{"formula": "cubic Sc2O3", "sg": "Ia-3", "xc": "revTPSS", "atomic volume [Å3/atom]": 12.0, "measured": "volume = 11.80 Å³/atom (diffraction)"}
{"formula": "Ba4B11O20F", "sg": "Cmc21", "case": "using the r²SCAN-relaxed structure", "xc": "G0W0 from PBE", "theoretical direct band gap [eV]": 7.78}
{"formula": "TaCl3", "sg": "C2/m", "xc": "B3LYP", "remark": "it relaxed far from the starting structure", "net spin moment [μ_B/atom]": 0.00}
{"formula": "perovskite TaKO3", "xc": "LDA", "remark": "the highest of several", "longitudinal-optical (LO) phonon frequency at the Brillouin zone center [cm-1]": 816}
{"formula": "Th3N4", "sg": "R-3m", "xc": "r²SCAN", "cell parameter a [angstrom]": 3.874, "unit cell dimension c [angstrom]": 27.468, "measured": "a = 3.87, c = 27.39 Å (hexagonal)"}
{"formula": "FePS3", "sg": "C2/m", "xc": "HSE06", "theoretical energy gap [eV]": 2.68}
{"formula": "SrGa2O4", "sg": "P21/c", "xc": "r2SCANh", "ε_s": 9.6, "measured": "static permittivity = 9.2 (ceramic, microwave frequency, sintered at 1275 C)"}
{"formula": "PtAs2", "sg": "Pa-3", "xc": "MS2", "ΔH_f [eV/atom]": -0.58, "measured": "formation enthalpy = -175.7 kJ/mol, or -0.6071 eV/atom (powder, 298 K, torsion effusion decomposition pressures)"}
{"formula": "β-Ge3N4", "sg": "P63/m", "xc": "HSE06+D3", "theoretical energy gap [eV]": 3.93}
{"formula": "rock-salt RbBr", "xc": "B3LYP", "compression modulus [GPa]": 12, "measured": "bulk modulus = 13 GPa (polycrystal, 298 K)"}
{"formula": "MoOCl2", "sg": "C2/m", "xc": "HSE06", "spin moment per Mo atom [Bohr magnetons]": 0.74}
{"formula": "MgCu2", "sg": "Fd-3m", "xc": "PET-OMat (a learned potential that was trained on PBE), at its own relaxed structure and not DFT's", "ΔH_f [eV/atom]": -0.14, "measured": "formation enthalpy = -33.55 kJ/mol, or -0.1159 eV/atom (298 K)"}
{"formula": "VAg2I3O11", "sg": "Pbca", "xc": "revPBE+D3", "ΔH_f [eV/atom]": -0.60}
{"formula": "C15 HfZn2", "sg": "Fd-3m", "xc": "rev-vdW-DF2", "ΔH_f [eV/atom]": -0.22}
{"formula": "Ag5CsTe3", "sg": "P42/mnm", "xc": "LDA", "cell parameter a [angstrom]": 14.267, "unit cell dimension c [angstrom]": 4.421, "measured": "a = 14.67, c = 4.6 Å"}
{"formula": "Heusler Rh2CuSn", "sg": "Fm-3m", "xc": "r2SCAN+D3", "ΔH_f [eV/atom]": -0.39}
{"formula": "GdB6", "sg": "Pm-3m", "xc": "rev-vdW-DF2", "atomic volume [Å3/atom]": 9.9, "measured": "volume = 9.93 Å³/atom (diffraction)"}
{"formula": "scheelite-type MoCaO4", "sg": "I41/a", "xc": "PBE+D3", "ε_s": 11.7, "measured": "static permittivity = 10.79 (scheelite, tetragonal, ceramic, microwave dielectric measurement)"}
{"formula": "Ta2NiBa3O9", "sg": "P-3m1", "xc": "r2SCAN+U, with HSE06's ε∞", "ε_s": 25.8, "measured": "static permittivity = 23 (perovskite, ceramic, microwave, about 7 GHz)"}
{"formula": "CoNb2O6", "sg": "Pbcn", "case": "on the r2SCAN+rVV10 structure", "xc": "HSE06", "remark": "on the structure from r²SCAN+rVV10", "ε_∞": 5.06}
{"formula": "Cr5Si3", "sg": "I4/mcm", "xc": "r2SCANh", "ΔH_f [eV/atom]": -0.07, "measured": "formation enthalpy = -64 kcal/mol (298 K)"}
{"formula": "Mo2K2O7", "sg": "P-1", "xc": "r2SCAN0", "atomic volume [Å3/atom]": 15.8, "measured": "volume = 15.79 Å³/atom (diffraction)"}
{"formula": "Ti5Ge3", "sg": "P63/mcm", "xc": "revTPSS", "atomic volume [Å3/atom]": 15.7, "measured": "volume = 16.06 Å³/atom (diffraction)"}
{"formula": "rhombohedral CsGeBr3", "xc": "HSEsol", "ΔH_f [eV/atom]": -1.20}